Computed values

[HSEsol] BiSbSeTe2, atomically thin sheet, +4% biaxial strain in its plane: calculated VBM–CBM gap = 0.71 eV
[MACE-MPA-0 (machine-learned potential)] SnMoS2Se2, atomically thin sheet: formation energy per atom = -0.34 eV atom⁻¹
[DFT-LDA] CdGeSb2Te5 in P3m1, No. 156 (remark: doubtful: the gap is so narrow that the bands may be crossed or inverted): calculated smallest direct gap = 0.317 eV
[DFT (PBEsol)] Nb6AlSiC4 in P-6m2, +3% shear strain between [11-20] and [1-100]: DOS near E_F (about ±0.4 eV) = 0.371 states/eV per atom, E_strain = 4.717 meV/atom, τ = 3.777 GPa
[SCAN] ordered PbHf0.5Ti0.5O3 in P4mm, No. 99 (remark: doubtful: it includes the strain energy of another functional's geometry): total-energy difference E − E_Amm2 = -8.49 meV/atom
[DFT (PBE)] Na5LiS6 in Amm2, -2.25% biaxial strain in the (001) plane: volume per atom = 21.4 A^3/atom
[PBEsol+SOC] rock-salt ZrN in Fm-3m: DOS near E_F (about ±0.2 eV) = 0.332 states/eV per atom, Fermi velocity averaged over the Fermi surface = 10.21 10⁵ m/s
[DFT (PBE)] HfTi2MoSi4 in Pmmm: softest optical mode frequency at q = 0 (negative if unstable) = -58.90 cm⁻¹
[DFT (PBEsol)] GdB6 in Pm-3m: volume per atom = 9.8 A^3/atom [lab value: volume 9.93 Å³/atom (diffraction)]
[DFT (PBEsol)] BaZr3O6 in P4/mmm, No. 123: DOS near E_F (about ±0.2 eV) = 0.531 states/eV per atom
[SevenNet-l3i5 (machine-learned potential)] ScTaS2 in P-3m1, No. 164, +1.5% biaxial strain in the (11-20) plane: E_strain = 5.572 meV/atom, mean in-plane normal stress in the tension-positive convention = 3.603 GPa
[LAK] ordered In0.5GaAl0.5O3 in Cm, No. 8 (remark: doubtful): reciprocal of the direction-averaged inverse hole effective mass = 4.149 m₀
[DFT-LDA] Al6Se5S, atomically thin sheet: EA = 3.93 eV
[PET-OMAD-S (machine-learned potential)] Mo in Fm-3m, No. 225: structural energy difference ΔE relative to the bcc phase = 438.9 meV/atom
[DFT (PBE)] HfTiO4 in I-4m2, -3% biaxial strain in the (100) plane, other dimensions held: E_strain = 32.46 meV/atom, mean in-plane normal stress in the tension-positive convention = -14.11 GPa
[DFT (PBEsol)] Co3Ni2Si10 in Immm, No. 71, +3% biaxial strain in the (001) plane: calculated VBM–CBM gap = 0.00 eV
[r2SCAN meta-GGA] ordered GeS0.25Se0.75 in Cm, No. 8 (remark: doubtful: it includes the strain energy of another functional's geometry): ΔE vs. Pm order = -0.653 meV/atom
[WC] MgSiO3 in R3c, No. 161, +2.4% biaxial strain in the (0001) plane: reciprocal of the direction-averaged inverse hole effective mass = 1.825 m₀
[DFT (PBEsol)] Zn2In2O5 in P6_3/mmc, No. 194: volume per atom = 12.8 A^3/atom
[SevenNet-l3i5 (machine-learned potential)] ordered Zn3Ga0.5Al1.5O6 in Cm, No. 8: formation energy per atom = -1.95 eV atom⁻¹
[DFT-LDA] C40 VSi2, -1.5% uniaxial strain along [11-20]: DOS near E_F (about ±0.2 eV) = 0.586 states/eV per atom
[r2SCAN meta-GGA] TiPtNi2Si4 in Pm, No. 6 (remark: doubtful: the average over energy may be far from the value at the Fermi level itself, and can even change the other way): DOS near E_F (about ±0.2 eV) = 0.533 states/eV per atom
[MACE-MPA-0+D3(BJ) (machine-learned potential)] ordered Na0.5Li0.5Ta0.5Nb0.5O3 in R3, No. 146, +2.4% uniaxial strain along [0001]: volume per atom = 12.3 A^3/atom
[PET-OMat-S (machine-learned potential)] WVO4 in I-4m2, No. 119, started as Imm2: volume per atom = 12.7 A^3/atom
[DFT (PBE)] WVB2 in Pmm2, No. 25: calculated VBM–CBM gap = 0.00 eV
[PBE+D3(BJ)] InGa3Te2Se2 in P3m1, +1% uniaxial strain along [0001]: unit-cell edge length a = 3.989 Å, c-axis lattice parameter = 16.51 Å, ρ = 5.379 g/cc, average nearest-neighbour interatomic distance = 2.575 Å, min. Ga–1NN distance = 2.448 Å, maximum first-shell Ga–neighbour separation r_max = 2.650 Å
[RPBE] MnFe2CoNi8 in Pmm2, No. 25, -1.2% uniaxial strain along [010]: calculated VBM–CBM gap = 0.00 eV
[DFT (PBE)] ScSbSe2Te in R3m: calculated smallest direct gap = 0.611 eV
[DFT (PBEsol)] ZrPt2NiGe4 in Pm: unit-cell edge length a = 5.793 Å, unit-cell parameter b = 3.763 Å, c-axis lattice parameter = 6.044 Å, ρ = 10.47 g/cc, average nearest-neighbour interatomic distance = 2.476 Å, β angle of the conventional unit cell = 91.27 °
[HSE03] TiO2 in P3221, +2.4% biaxial strain in the (0001) plane: calculated smallest direct gap = 4.611 eV [lab value: unstrained TiO2 (anatase, I41/amd): smallest direct gap 3.98 eV (experiment quoted from earlier work)]
[r2SCAN+D3(BJ)] ordered WNbSe3.5Te0.5 in Pm, No. 6: formation energy per atom = -0.73 eV atom⁻¹
[GW (G0W0@PBE)] rock-salt LiCl in Fm-3m: calculated VBM–CBM gap = 8.97 eV [lab value: band gap 9.4 eV (NaCl structure)]